Calculated properties

CsLiCu2Br4 (#23) (+1% strain applied along the [100] axis) was studied in MACE-MPA-0+D3(BJ) (machine-learned potential), where its strain energy equals 0.162 meV atom⁻¹ and its uniaxial stress (tension positive) equals 0.164 GPa.

KB2BiO6 (#148) was studied in DD-r²SCANH, where its theoretical lowest direct band-gap energy E_dir equals 5.178 eV.

TiSnS4 (P-3m1) (+2.25% biaxial strain in the (0001) plane) was studied in TASK, where its theoretical lowest direct band-gap energy E_dir equals 0.861 eV.

β-mercuric sulfide (#216) (-1% strain applied along the [001] axis) was studied in Stillinger-Weber (force field), where its cell volume per atom equals 25.1 Å^3/atom. In the lab, unstrained HgS (F-43m) shows a volume of 25.05 Å³/atom (diffraction).

Within PBEsol, Mo2PdSi3 (#38) is found to have a formation energy from the elements of -0.21 eV atom⁻¹.

AlPSiSe (#156) (same cell size and shape as AlAsSiSe) was studied in RS-DDH, where its theoretical lowest direct band-gap energy E_dir equals 1.945 eV.

Ca4Pt (#10) was studied in HSE06, where its minimum optical phonon frequency ω_min at the Γ point (imaginary modes negative) equals 59.33 1/cm.

Within WC, L10 VPt is found to have a mean density of states in a window of roughly ±0.2 eV centred on E_F of 0.700 states/eV per atom and an average band velocity magnitude at E_F of 4.536 10⁵ m/s.

Within PBEsol, Zr2NbN3 (#71) is found to have a mean density of states in a window of roughly ±0.2 eV centred on E_F of 0.347 states/eV per atom, a direction-averaged Drude plasma frequency of 7.765 eV and a direction-averaged resistivity scaling figure of merit (ρ_0λ) of 7.193 10⁻¹⁶ Ω m².

LaNi2Ga (#166) (same cell size and shape as LaNi2Si) was studied in r²SCAN, where its phonon-limited basal-plane resistivity at 300 K equals 23.11 μΩ-cm, its ρ_ph(300 K) along c equals 54.63 μΩ-cm, its electron-phonon coupling parameter equals 0.738 and its electronic mean free path at T = 300 K equals 3.840 nm.

WTi3Si3Ge (#6) was studied in BEEF-vdW, where its mean density of states in a window of roughly ±0.2 eV centred on E_F equals 0.516 states/eV per atom.

Within LDA+SOC, Sc2GaAlN4 (#156) is found to have a cell volume per atom of 12.2 Å^3/atom.

Within MACE-MPA-0 (machine-learned potential), AlInSi2O7 (#5) is found to have a G_VRH of 67.06 GPa, an aggregate Young's modulus Y (VRH) of 177.0 GPa, a Hill-averaged Poisson ratio of 0.320, a longitudinal sound velocity v_l (polycrystalline) of 7.726 km s⁻¹, a speed of sound (shear waves, polycrystal) of 3.975 km s⁻¹ and a θ_D from elastic constants of 595.5 K.

HSbS2 (#12) (under biaxial strain of +2.4% in the (010) plane, other dimensions fixed) was studied in r²SCAN+D3(BJ), where its average nearest-neighbour interatomic distance equals 1.888 Å, its distance from hydrogen to the closest atom in its first coordination shell equals 1.351 Å and its d_max from H to its first coordination shell equals 1.351 Å.

Hg6Se4TeS (#8) was studied in r²SCAN, where its formation energy from the elements equals -0.23 eV atom⁻¹.

Within PET-OMAD-S (machine-learned potential), Ca4BaTe5 (#139) is found to have a c44 of 15.34 GPa, a Hill-averaged Poisson ratio of 0.249, a longitudinal sound velocity v_l (polycrystalline) of 3.805 km s⁻¹, a speed of sound (shear waves, polycrystal) of 2.200 km s⁻¹ and a θ_D from elastic constants of 225.2 K.